First-principles data

Calculations on orthorhombic CuPrCsTe3 [Cmcm] with r²SCAN yield a spectral width of the transparent region above the lowest plasmon frequency of 0.00 eV, a width of the spectral range with hyperbolic behavior of 0.59 eV, a metric chroma (C*) of 12, a lightness L* of 52, an a* value of -1 and a b* value of -12.
Calculations on rhombohedral Mo2Rb3N5(01-12) surface [R-3c] with r²SCAN (remark: may be polar) yield an E_surf of 0.70 J/m2.
With r²SCAN, we obtain for tetragonal AlAuS2(101) surface [I-42d] an E_surf of 0.17 J/m2.
Calculations on skippenite (Bi2TeSe2) [R-3m] with r2SCAN+rVV10 yield a BTE-calculated LTC along the a axis at 300 K using r2SCAN of 2.17 W m-1 K-1, a b-axis lattice thermal conductivity at 300 K from the Boltzmann transport equation with r2SCAN of 2.17 W m-1 K-1, a c-axis phonon thermal conductivity κ_ph at T = 300 K (Boltzmann transport equation, r²SCAN meta-GGA) of 0.79 W m-1 K-1, a phonon mean free path at 50% cumulative lattice thermal conductivity at 300 K (BTE, r2SCAN) of 23.2 nm, an isotopically pure average lattice thermal conductivity at 300 K (r2SCAN, BTE) of 1.72 W m-1 K-1 and a Γ_4ph/Γ_total of heat-carrying phonons at 300 K (r2SCAN, BTE) of 7.4 %. In the lab, Bi2TeSe2 (R-3m) shows a thermal conductivity of 1.45 W/(m K) (n-type, conductivity 8.3e4 S/m) and a thermal conductivity of 1.45 W/(m K) (n-type).
With Boltzmann equation in r2SCAN+U, with Pb's mass set to 85.5, we obtain for monoclinic Cu2PbO2 [C2/c] (temperature: 300, mass of: Pb, mass: 85.5) an average lattice thermal conductivity at 300 K (BTE, r2SCAN+U) with the atomic mass of one element changed of 3.18 W m-1 K-1, a lattice thermal conductivity along the most conductive direction at 300 K from the Boltzmann transport equation (r2SCAN+U, atomic mass of one element changed) of 4.04 W m-1 K-1, a lattice thermal conductivity along the least conductive direction at 300 K (BTE, r2SCAN+U, atomic mass of one element modified) of 2.64 W m-1 K-1, a ratio of highest to lowest directional lattice thermal conductivity at 300 K from the Boltzmann transport equation with r2SCAN+U and a modified atomic mass for one element of 1.53, an isotopically pure κ_lat at 300 K (orientational average, phonon BTE, r²SCAN+U, mass substitution on one element) of 3.20 W m-1 K-1 and a mean fractional linewidth ⟨Γ/ω⟩ at T = 300 K from the phonon BTE (r2SCAN+U, one element assigned a different mass) of 2.32 %.
With r²SCAN, we obtain for hexagonal Mg3B5C [P-62m] (spin-orbit: if heavy) a lowest principal value of ρ_e-ph at 300 K from r2SCAN with any correction for spin-orbit interaction of 2.86 micro-ohm cm, a r2SCAN electrical resistivity anisotropy ratio (max/min, including any SOC correction) of 1.25, a phonon-limited resistivity at 77 K from the Ziman formula (r2SCAN, including any spin-orbit correction) of 0.07 micro-ohm cm, a r2SCAN phonon-limited temperature coefficient of resistivity α at 300 K with any correction for spin-orbit coupling of 0.686 % per K, an electron transport relaxation time τ_tr at 300 K (Drude model, r2SCAN, incl. any SOC correction) of 46.0 fs and an unscreened plasma frequency (r2SCAN, spin-orbit corrected where applicable) of 5.68 eV.
Calculations on orthorhombic RuVB4 [Pmmn] (spin-orbit: if heavy) with r²SCAN yield a ρ(300 K) for 8 nm × 8 nm wire (r2SCAN, SOC-corrected where applicable) of 14.5 micro-ohm cm.
With r2SCAN+rVV10, we obtain for orthorhombic BiGaNaSb3(102) surface [Pnma] (remark: may be polar) an E_surf of 0.57 J/m2.
Calculations on tetragonal BaCsP [P4/nmm] with r2SCAN+rVV10 yield an average volume per atom of 41.7 Å³ per atom.
Calculations on orthorhombic Tc2ScSiC [Cmcm] with r²SCAN yield a rigidity modulus of 77 GPa and a Young's modulus of elasticity of 203 GPa.
Calculations on Ge2VO6 [P42/mnm] (temperature: 300) with Boltzmann equation in r2SCAN+U yield a r2SCAN+U BTE mode-averaged phonon linewidth normalized by frequency at 300 K of 1.08 % and a coherence fraction κ_C/κ_L at 300 K (r2SCAN+U, BTE) of 2.51 %.
With HSE06, we obtain for rhombohedral In2MgSe2I2 [R-3m] a theoretical bandgap of 1.75 eV.
Calculations on cubic YLa3N4 [I-43m] with r²SCAN yield a theoretical density of 6.62 g cm⁻³, a decomposition energy (negative if stable) of 42 meV atom⁻¹ and a cohesive energy (E_coh) of 5.98 eV atom⁻¹.
Calculations on monoclinic Ga4As4H4ICl3 [Pm] with r2SCAN+rVV10 yield a formation energy of -0.51 eV atom⁻¹.
With r²SCAN, we obtain for orthorhombic RuSc3C4 [Immm] (spin polarisation off) a theoretical density of 5.13 g cm⁻³, a cohesive energy (E_coh) of 6.69 eV atom⁻¹ and a Fermi-level density of states of 0.326 per eV per atom.
Calculations on Hf4CN3 [R-3m] with PBEsol yield a theoretical density of 13.70 g cm⁻³, a decomposition energy (negative if stable) of 16 meV atom⁻¹ and a Fermi-level density of states of 0.27 per eV per atom.
Calculations on hexagonal Ni4Pr3Ca [P-6m2] with r²SCAN (remark: 4f moments left out; the magnetic order is undecided) yield a largest site-resolved magnetic moment of 0.38 Bohr magnetons, a μ_0M_s of 0.00 T, an absolute value of the spin polarization at E_F of 0.00 % and an energy by which FM order is favored over the best competing order of -3 meV per magnetic atom.
Calculations on tetragonal SnMgLi2Te4(213) surface [I-4] with r2SCAN+rVV10 yield an E_surf of 0.49 J/m2.
Calculations on trigonal ScCuS2 [P3m1] with r²SCAN yield a formation energy of -1.49 eV atom⁻¹.
With r2SCAN+rVV10, we obtain for orthorhombic CuHf5ScTe2 [Amm2] a formation energy of -0.50 eV atom⁻¹.
Calculations on tetragonal ZnBi2O4 [P4_2/mbc] with r2SCANh, of the electrons alone, at long wavelengths yield a refractive index anisotropy (Δn) of 0.022 and a n of 2.173.
With HSE06, we obtain for monoclinic (NF3)2·HF [C2] a theoretical direct gap E_g^dir of 8.74 eV.
Calculations on orthorhombic Sb2SeS2 [Pnma] with r2SCAN+rVV10 yield a formation energy of -0.30 eV atom⁻¹.
Calculations on rhombohedral VHfO3 [R-3] with r2SCAN+U yield a total magnetic moment per atom of 0.00 μB/atom.
With PBEsol, we obtain for hexagonal Mo4N3H(20-23) surface [P6_3/mmc] an E_surf of 2.53 J/m2.
Calculations on rhombohedral ThNdSbS [R3m] with r²SCAN yield a formation energy of -1.69 eV atom⁻¹.
With r²SCAN, we obtain for orthorhombic Sn4Pt(010) surface [Ccce] an E_surf of 0.44 J/m2.
With linear response in r2SCAN, we obtain for PdV2S6 [C2/m] (spin-orbit: if heavy) a λ of 0.19.
With r2SCAN+rVV10, we obtain for monoclinic PdTl2As4Se6S2 [Cm] a total magnetic moment per atom of 0.00 μB/atom.
With r²SCAN, we obtain for cubic AlRu2Ge [Fm-3m] a formation energy of -0.51 eV atom⁻¹.
With HSE06, we obtain for 3R-MoSe2 [R3m] a theoretical direct gap E_g^dir of 1.89 eV and a theoretical band gap with SOC of 1.37 eV. In experiments on MoSe2 (3-layer polytype, R3m), the optical gap is 1.51 eV (nanostructure, 2 layers, photoluminescence). In experiments on MoSe2 (P63/mmc), the smallest direct gap is 1.47 eV (single crystal, optical absorption).
With r2SCAN+rVV10, we obtain for trigonal PtPd2(10-10) surface [P-3m1] an E_surf of 2.21 J/m2.